First-principles data

wurtz-kesterite SnZnLi2Se4, with r2SCAN cell and atomic positions / r2SCANh / calculated direct gap E_g^dir 2.62 eV [experiment: band gap = 2.0 eV (powder, diffuse reflectance)]
rock-salt cesium fluoride / r2SCAN0 / V/N 26.8 Å3/atom [experiment: volume = 27.11 Å³/atom (diffraction)]